First-principles data

[PBEsol] K2SbNbO6 (space group P4/mmm), -2.4% biaxial strain in the (001) plane: a-axis lattice constant = 3.891 Å, unit-cell parameter c = 8.009 Å, density ρ = 5.325 g/cm3, average nearest-neighbor distance = 2.117 Å, minimum first-shell coordination distance d_min of O = 1.945 Å, maximum first-shell bond length around oxygen = 2.007 Å
[PBEsol] Ru2N (space group No. 166): N(E) within ~0.2 eV of E_F = 0.997 states/eV per atom, average Fermi velocity = 4.632 10⁵ m/s
[PBEsol] AlTaO4 (space group No. 65): a-axis lattice constant = 6.388 Å, unit cell dimension b = 6.518 Å, unit-cell parameter c = 2.983 Å, density ρ = 7.270 g/cm3, average nearest-neighbor distance = 1.943 Å, minimum first-shell coordination distance d_min of O = 1.930 Å; vs experimental value: AlTaO4 (alumotantite, Pbcn): density = 7.47 g/cm³
[HSE06] Na2FeO4 (space group No. 63), -2.4% biaxial strain in the (001) plane: calculated band gap = 2.9 eV
[PBE+D3(BJ)] AlBP2 (space group No. 187): density ρ = 2.123 g/cm3, average nearest-neighbor distance = 2.094 Å, a-axis lattice constant = 3.626 Å, unit-cell parameter c = 6.852 Å, average P-site bond length (3 nearest neighbors) = 2.094 Å
[PBE] NaLaTi2Se6 (space group No. 123): N(E) within ~0.2 eV of E_F = 0.334 states/eV per atom
[r²SCAN+rVV10] NbTi2VO8 (space group No. 8): net magnetization = 0.2 μ_B/atom
[LAK] IrCo2Ni (space group No. 156): atomic volume = 13 Å3/atom
[PBE] Na2AlInSi4O12 (space group C2), +2.4% biaxial strain in the (001) plane, other dimensions held: calculated band gap = 3.9 eV
[PBEsol] L12 LuPt3 (space group Pm-3m), on the lattice of NdPt3: average nearest-neighbor distance = 2.902 Å, average Lu-site bond length (12 nearest neighbors) = 2.902 Å
[PET-OMat-S (machine-learned potential)] ordered Ta0.5Nb0.5Mo3 (space group No. 123): elastic stiffness c11 = 135.8 GPa, elastic stiffness c12 = 411.1 GPa, elastic stiffness c13 = 139.7 GPa, elastic stiffness c33 = 351.8 GPa, elastic stiffness c44 = 25.08 GPa
[LDA] B1 CdO, at 4 GPa: atomic volume = 12 Å3/atom; vs experimental value: CdO (Fm-3m) at ambient pressure: volume = 12.94 Å³/atom (diffraction)
[MACE-MPA-0+D3(BJ) (machine-learned potential)] LaAlO3 (space group No. 74), +2.4% biaxial strain in the (001) plane: atomic volume = 11 Å3/atom; vs experimental value: unstrained LaAlO3 (Pm-3m): volume = 11.11 Å³/atom (diffraction)
[PET-OMat-S (machine-learned potential)] ScNbC2 (space group No. 166): wavenumber of the lowest-lying optical phonon at the Brillouin zone centre (negative if imaginary) = 182.8 cm-1
[HSE06] 2H β-GaSe: calculated direct band gap = 1.714 eV; vs experimental value: smallest direct gap = 1.97 eV (powder, diffuse reflectance)
[PBEsol+D3] MgBe2As2 (space group P-3m1): K_0 = 69 GPa
[HSE06@PBE] MgZnAsF (space group No. 156), at 6 GPa: calculated direct band gap = 2.047 eV
[HSE06@PBE] NaCO2 (space group No. 14): calculated direct band gap = 5.253 eV
[PW91] CoCl2, 2D sheet: net magnetization = 1.0 μ_B/atom
[PBE] YHf2Nb (space group No. 25), on the lattice of ScHf2Nb: calculated band gap = 0.0 eV
[PBE] Al3Cu (space group Pm-3m): density ρ = 3.972 g/cm3, average nearest-neighbor distance = 2.775 Å, a-axis lattice constant = 3.924 Å, average Al-site bond length (12 nearest neighbors) = 2.775 Å
[PBE] EuNi2Ge2 (space group No. 139), -0.5% uniaxial strain along [110]: net magnetization = 1.4 μ_B/atom
[LAK] Au5Sb (space group R32): N(E) within ~0.2 eV of E_F = 0.260 states/eV per atom
[PET-OMAD-S (machine-learned potential)] ordered PtSi0.75Ge0.25 (space group No. 6), -3% biaxial strain in the (001) plane: atomic volume = 15 Å3/atom
[PBE] SrB6 (space group No. 221), on the lattice of LaB6: calculated band gap = 0.0 eV; vs experimental value: unstrained SrB6 (cubic hexaboride (CaB6 type), Pm-3m): band gap = 1.0 eV (20 K, ARPES)
[PBE0@PBE] Re3S4Cl (space group P-1), +3% biaxial strain in the (001) plane: calculated direct band gap = 2.738 eV
[GFN1-xTB (tight binding)] alpha-Si3N4, -1.5% uniaxial strain along [11-20]: atomic volume = 11 Å3/atom; vs experimental value: unstrained Si3N4 (P31c): volume = 10.49 Å³/atom (diffraction)
[WC] WCo2Si (space group No. 225): net magnetization = 0.2 μ_B/atom
[PBE] 4H-SiC (space group P63mc), +4.5% biaxial strain in the (0001) plane (remark: without LO-TO splitting): highest phonon wavenumber at q = 0 (without LO–TO splitting) = 859 cm-1; vs experimental value: unstrained SiC (3-layer polytype, F-43m): highest zone-centre phonon = 795 cm⁻¹ (Raman)
[PBEsol] TiVGe2 (space group No. 47): K_0 = 144 GPa
[HSE06] Cs3CdBr5 (space group I4/mcm), on the lattice of Cs3ZnBr5: calculated band gap = 4.3 eV
[PBE] ordered Si0.5Ge0.5O2 (space group No. 186) (remark: doubtful: it includes the strain energy of another functional's geometry): formation enthalpy = -2.1 eV per atom